{"compound": "FePt", "space_group": "P4/nmm, no. 129", "expt.": "FePt (P4/mmm): saturation moment per atom 1.7 μB (magnetization)", "method": "AM05", "net magnetization [μB/atom]": 1.54}
{"compound": "Ba2SrMn2O8", "space_group": "R-3m", "method": "HSE06", "net magnetization [μB/atom]": 0.31}
{"compound": "Fe3Al", "space_group": "Fm-3m", "expt.": "saturation moment per atom 1.3 μB", "method": "HSE12s", "remark": "doubtful: the cells may be in different spin or electronic states, so their differences needn't come from the stated change", "net magnetization [μB/atom]": 2.26}
{"compound": "B₂Fe₃Pt", "space_group": "Fmm2, no. 42", "system": "cell parameters taken from Fe₃NiB₂", "method": "HISS", "net magnetization [μB/atom]": 1.34}
{"compound": "Co₂FeNPd", "space_group": "P4/mmm, no. 123", "system": "under +2.25% shear between [110] and [001]", "method": "PBEsol", "net magnetization [μB/atom]": 1.19}
{"compound": "2H-Te₂V", "method": "PBEsol", "net magnetization [μB/atom]": 0.29}
{"compound": "Cr₃Rb₃STe₅", "space_group": "Cm, no. 8", "method": "r²SCAN", "net magnetization [μB/atom]": 0.75}
{"compound": "GdSc3In2N6", "space_group": "P3m1", "method": "r²SCAN", "net magnetization [μB/atom]": 0.58}
{"compound": "MgNiO₂", "space_group": "Pmmm, no. 47", "method": "PBEsol", "net magnetization [μB/atom]": 0.00}
{"compound": "Heusler Fe₂MnSi", "system": "-0.75% uniaxial strain parallel to [001]", "expt.": "unstrained Fe2MnSi (Fm-3m): saturation moment per atom 0.625 μB (isothermal magnetization at 100 K)", "method": "AM05", "net magnetization [μB/atom]": 0.75}
{"compound": "Fr₂I₅MoO", "space_group": "I4mm, no. 107", "system": "-3% uniaxial strain parallel to [110]", "method": "LAK", "remark": "not the ground state", "net magnetization [μB/atom]": 0.11}
{"compound": "CoIrPt8", "space_group": "P4/m", "method": "r2SCAN+SOC", "net magnetization [μB/atom]": 0.37}
{"compound": "NbRhCo4", "space_group": "F-43m", "method": "PBEsol+SOC", "net magnetization [μB/atom]": 0.97}
{"compound": "Cu₂InRh₃", "space_group": "P4/mmm, no. 123", "system": "cell parameters taken from Rh₃Zn₂In", "method": "HSE12s", "net magnetization [μB/atom]": 0.38}
{"compound": "FePSe", "space_group": "Pmn2₁, no. 31", "method": "HSE06", "net magnetization [μB/atom]": 0.30}
{"compound": "BaCoLaO₄", "space_group": "I4mm, no. 107", "method": "PBEsol+SOC", "net magnetization [μB/atom]": 0.36}
{"compound": "AgF₆Re", "space_group": "R3̄, no. 148", "method": "WC", "net magnetization [μB/atom]": 0.25}
{"compound": "CoHfInIr", "space_group": "Imm2, no. 44", "method": "PBEsol", "net magnetization [μB/atom]": 0.25}
{"compound": "Cr₃Si", "space_group": "Fm3̄m, no. 225", "system": "+1.6% uniaxial strain parallel to [001]", "method": "PBEsol", "net magnetization [μB/atom]": 0.23}
{"compound": "FeHfPt₂", "space_group": "P4/mmm, no. 123", "method": "r²SCAN", "net magnetization [μB/atom]": 0.53}
{"compound": "1T-Se₂V", "system": "under +4.5% shear between [11̄00] and [112̄0]", "method": "r2SCAN+rVV10", "net magnetization [μB/atom]": 0.36}
{"compound": "FeIr₂Ni", "space_group": "I4̄m2, no. 119", "method": "PBEsol+SOC", "net magnetization [μB/atom]": 0.73}
{"compound": "MoO₆TaV₂", "space_group": "R3, no. 146", "system": "at 2.5 GPa", "method": "r2SCAN+rVV10", "remark": "doubtful", "net magnetization [μB/atom]": 0.30}
{"compound": "VCo3Al2", "space_group": "P4/mmm", "method": "PBEsol", "net magnetization [μB/atom]": 0.35}
{"compound": "MnFe3", "space_group": "Pm-3n", "method": "PBEsol", "remark": "doubtful", "net magnetization [μB/atom]": 1.09}
{"compound": "Co₃Fe₂Ge", "space_group": "P3̄m1, no. 164", "method": "rev-vdW-DF2", "net magnetization [μB/atom]": 1.65}
{"compound": "Fe₂PbS₄", "space_group": "I4/m, no. 87", "method": "HSE03", "net magnetization [μB/atom]": 0.00}
{"compound": "Fe₂OS₃Zn₂", "space_group": "C222, no. 21", "method": "HISS", "net magnetization [μB/atom]": 0.00}
{"compound": "Heusler Co₂FeSi", "system": "+0.75% (001) biaxial strain", "expt.": "unstrained Co2FeSi (Fm-3m): saturation moment per atom 1.48 μB (1.8 K, SQUID magnetometry)", "method": "rSCAN", "net magnetization [μB/atom]": 1.50}
{"compound": "Mn₃Ni₆PdPt₂", "space_group": "C2/m, no. 12", "method": "HSE03", "net magnetization [μB/atom]": 1.59}
{"compound": "PtS₃SeV", "space_group": "P3m1, no. 156", "method": "HSE06+D3(BJ)", "net magnetization [μB/atom]": 0.17}
{"compound": "NaCoO2", "space_group": "P4/nmm", "method": "rev-vdW-DF2+U", "remark": "not the ground state", "net magnetization [μB/atom]": 1.00}